Simulation summary

formula, symmetry, system, method, remark, result, measured
SiGe5N8, Cc, -, r²SCAN, -, formation energy per atom -0.35 eV atom⁻¹, -
VSe2, -, "atomically thin sheet, lattice parameters set to NbSe2 values", GGA-PBEsol, -, ionization potential (IP) 5.59 eV, -
beta-Sn, I4_1/amd, -, PET-MAD-S 1.6 (machine-learned potential), -, mean atomic volume 27.6 Å³ per atom, "volume = 27.06 Å³/atom (298 K, diffraction)"
S, P3_121, -, PBE+D3(BJ), -, lowest ω_opt(Γ) (< 0 if imaginary) 126.5 1/cm, -
MgScGe2, Amm2, -, GGA-PBEsol, -, mean atomic volume 18.9 Å³ per atom, -
K5NaSe3, P-62m, 1.5 GPa, GGA-PBE, -, computed band gap 1.18 eV, -
MgScAlO4, R3m, "under uniaxial strain of +1.6% in the [11-20] direction, other dimensions fixed", rigid-ion Morse (force field), -, strain-induced change in total energy 2.333 meV atom⁻¹; uniaxial stress σ (positive in tension) 4.243 GPa, -
HfSe2, -, "atomically thin sheet, lattice parameters set to NbSe2 values", GGA-PBEsol, -, E_vac − E_F 5.14 eV, -
Hg2Sn, Fm-3m, -, PET-OMat-S (machine-learned potential), without LO-TO splitting, top zone-centre optical mode 72 1/cm, -
LaYAl2O6, R32, (0001) in-plane biaxial strain of -1%, LAK, -, mean atomic volume 10.6 Å³ per atom, -
Au2Bi, P6_3/mmc, 0.5 GPa, GGA-PBEsol, -, unit-cell edge length a 5.056 Å; unit-cell edge length c 5.752 Å; mass density 15.73 g/cm^3; mean nearest-neighbour (NN) spacing 2.876 Å; minimum first-shell coordination distance d_min of Au 2.876 Å; longest Au–neighbour distance in the first coordination sphere 3.254 Å, "Au2Bi (maldonite, Fd-3m) at ambient pressure: density = 15.5 g/cm³ (natural mineral)"
BaFCl, P4/nmm, (001) in-plane biaxial strain of +2.25%, GGA-PBEsol, -, hole eff. mass (directional harmonic avg.) 1.388 mₑ; strain-induced change in total energy 3.619 meV atom⁻¹; average in-plane stress (σ_xx + σ_yy)/2 (tensile > 0) 1.222 GPa, -
HfTiC2, P-6m2, -, MACE-MPA-0 (machine-learned potential), doubtful: it relaxed to a cell whose proportions differ from the given one's by over 8%, lowest ω_opt(Γ) (< 0 if imaginary) 197.7 1/cm, -
BiSbSeTe2, -, "sheet, +0.5% biaxial strain in its plane", HSE06@PBE, doubtful, electron affinity 4.02 eV, -
CaMnO2, C2/m, (001) in-plane biaxial strain of -2.4%, LDA, doubtful, hole eff. mass (directional harmonic avg.) 1.333 mₑ, -
Pt3Cd3Ga2, Pm, -, SCAN, -, computed band gap 0.00 eV, -
SnGe2Se3, Cm, (001) in-plane biaxial strain of +1.6%, GGA-PBE, -, longest Se–neighbour distance in the first coordination sphere 3.200 Å; lattice strain Δd/d_0 of the (001) planes -1.620 %, -
MnCo7, P4/mmm, -, PET-OMat-S (machine-learned potential), -, mean atomic volume 11.1 Å³ per atom, -
InGaSe2, -, "atomically thin sheet, uniaxially strained by -1% along a shortest lattice vector", GGA-PBEsol, -, lowest ω_opt(Γ) (< 0 if imaginary) 44.16 1/cm, -
HfTaSi2, Pmmm, -, GGA-PBEsol, -, mean atomic volume 16.2 Å³ per atom, -
TaWMoN3, P3m1, (0001) in-plane biaxial strain of +1%, GGA-PBE, -, mean atomic volume 10.7 Å³ per atom, -
wurtzite GaAs, -, uniaxially strained by -0.75% along [0001], GFN1-xTB (tight binding), without LO-TO splitting, top zone-centre optical mode 217 1/cm, "GaAs (P63mc): highest zone-centre phonon = 267 cm⁻¹ (nanostructure, Raman scattering at room temperature)"
CoFe, R-3m, -, GGA-PBE, -, formation energy per atom 0.06 eV atom⁻¹, -
Al3GaB2N6, P1, -, GGA-PBE, -, computed minimum direct energy gap 4.549 eV, -
Ca2FeI6, Fm-3m, -, MACE-MPA-0 (machine-learned potential), -, mean atomic volume 36.4 Å³ per atom, -
NiCu5Al2, R-3m, -, revTPSS, doubtful: it includes the strain energy of another functional's geometry, formation energy per atom -0.20 eV atom⁻¹, -
LiBO2, P21/c, -0.75% uniaxial strain along [001], GGA-PBEsol, -, electron effective mass 0.62 mₑ, -
VSnS4, P3m1, -0.75% biaxial strain in the (0001) plane, PBE+D3(BJ), -, unit-cell edge length a 3.447 Å; unit-cell edge length c 11.46 Å; mass density 4.196 g/cm^3; mean nearest-neighbour (NN) spacing 2.464 Å; minimum first-shell coordination distance d_min of Sn 2.523 Å; longest Sn–neighbour distance in the first coordination sphere 2.525 Å, -
YSc2N3, Immm, -, PET-MAD-S 1.6+D3(BJ) (machine-learned potential), -, bulk modulus B 177 GPa, -
Mn3Fe3Sn2, P-6m2, "ε_biax = +3% in the (0001) plane, all other strains zero", GGA-PBE, doubtful: the cell may not be fully relaxed, D(E) averaged from about 0.2 eV below to about 0.2 eV above E_F 1.017 states/eV per atom; spin polarization ratio near the Fermi energy -19.42 %; maximum local spin moment 2.518 μ_B; strain-induced change in total energy 21.53 meV atom⁻¹; average in-plane stress (σ_xx + σ_yy)/2 (tensile > 0) 5.851 GPa, -
CdInAlO4, R3m, -0.75% biaxial strain in the (0001) plane, LAK, -, hole eff. mass (directional harmonic avg.) 2.915 mₑ; strain-induced change in total energy 1.243 meV atom⁻¹; average in-plane stress (σ_xx + σ_yy)/2 (tensile > 0) -1.854 GPa, -
A15 Nb3Pt, -, (111) in-plane biaxial strain of -1.5%, r²SCAN, -, unit-cell edge length a 5.147 Å; mass density 11.55 g/cm^3; mean nearest-neighbour (NN) spacing 2.645 Å; minimum first-shell coordination distance d_min of Pt 2.859 Å; longest Pt–neighbour distance in the first coordination sphere 2.895 Å; lattice strain Δd/d_0 of the (111) planes 1.737 %, "unstrained Nb3Pt (Pm-3n): a = 5.153 Å, density = 11.5 g/cm³"